Calculated properties

According to r2SCAN, Ag2CdSiO4 [No. 82] has a formation enthalpy of -1.46 eV atom⁻¹.

At the HSEsol level, brownmillerite Sr2In2O5 shows a formation enthalpy of -2.23 eV atom⁻¹.

According to r2SCAN, DyCd2 [No. 191] has a formation enthalpy of -0.38 eV atom⁻¹.

According to r2SCAN, SrFeSbO5 [No. 2] has a formation enthalpy of -2.12 eV atom⁻¹.

At the r2SCAN level, Ta3CP [No. 63] (spin polarization neglected) shows a formation enthalpy of -0.75 eV atom⁻¹.

At the r²SCAN+rVV10 level, OF2 [No. 41] shows a formation enthalpy of -0.02 eV atom⁻¹.

According to r2SCAN, HfZr2N3 [No. 71] has a formation enthalpy of -1.92 eV atom⁻¹.

According to r2SCAN, GdCo12B6 [R-3m] has a formation enthalpy of -0.24 eV atom⁻¹.

At the HSE06 level, ZnMnGe2O6 [No. 146] shows a formation enthalpy of -1.74 eV atom⁻¹.

According to r²SCAN+rVV10, Hf4PdAg [No. 123] has a formation enthalpy of -0.31 eV atom⁻¹.

At the r²SCAN+U level, Ba6Mn5O16 [Cmce] shows a formation enthalpy of -2.59 eV atom⁻¹.

At the r²SCAN+rVV10 level, TaCd7Zn8Sn16Sb32 [No. 81] shows a formation enthalpy of -0.02 eV atom⁻¹.

At the r2SCAN level, Ta4Os [No. 87] shows a formation enthalpy of -0.28 eV atom⁻¹.

At the r2SCAN level, ZrNb7Ga24 [No. 123] shows a formation enthalpy of -0.37 eV atom⁻¹.

According to r2SCAN, Na2CN2 [No. 12] has a formation enthalpy of -0.59 eV atom⁻¹.

At the r²SCAN+rVV10 level, stannite Cu2ZnSiTe4 [No. 121] shows a formation enthalpy of -0.21 eV atom⁻¹.

According to r²SCAN+D4, SiSe2 [P21/c] has a formation enthalpy of -0.51 eV atom⁻¹. When SiSe2 (Ibam) is measured, the formation enthalpy is -180 kJ/mol (298 K, thermochemical tables).

At the r2SCAN level, VNi27Si26 [No. 221] shows a formation enthalpy of -0.26 eV atom⁻¹.

At the r²SCAN+rVV10 level, ErAgSb2 [No. 129] shows a formation enthalpy of -0.68 eV atom⁻¹.

At the r2SCAN level, Tl3TaS4 [I-43m] shows a formation enthalpy of -0.82 eV atom⁻¹.

According to r²SCAN+rVV10, Pd2AuTe6 [No. 162] has a formation enthalpy of -0.25 eV atom⁻¹.

At the r²SCAN+rVV10 level, KIn2Bi2 [No. 187] shows a formation enthalpy of -0.20 eV atom⁻¹.

According to r²SCAN+rVV10, Mg3CdTe4 [No. 115] has a formation enthalpy of -0.90 eV atom⁻¹.

According to r²SCAN+rVV10, In4SnTe7 [No. 31] has a formation enthalpy of -0.36 eV atom⁻¹.

According to r²SCAN+rVV10, La4NiSn8 [Pmm2] has a formation enthalpy of -0.74 eV atom⁻¹.

According to r2SCAN, TiIr7N16 [No. 1] has a formation enthalpy of 0.18 eV atom⁻¹.

At the r2SCAN level, Mn2VGe [No. 216] shows a formation enthalpy of -0.19 eV atom⁻¹.

According to HSE06+D3, In7Sb25S48 [No. 8] (spin polarization neglected) has a formation enthalpy of -0.28 eV atom⁻¹.

At the r²SCAN+rVV10 level, FeCo8 [No. 139] shows a formation enthalpy of -0.01 eV atom⁻¹.

According to HSE06, SrBi2Ta2O9 [I4/mmm] has a formation enthalpy of -2.39 eV atom⁻¹.

At the r2SCAN level, Ca2AuZn5 [No. 63] shows a formation enthalpy of -0.40 eV atom⁻¹.

At the r²SCAN+rVV10 level, anti-ThCr2Si2-type Gd2BiO2 shows a formation enthalpy of -2.91 eV atom⁻¹.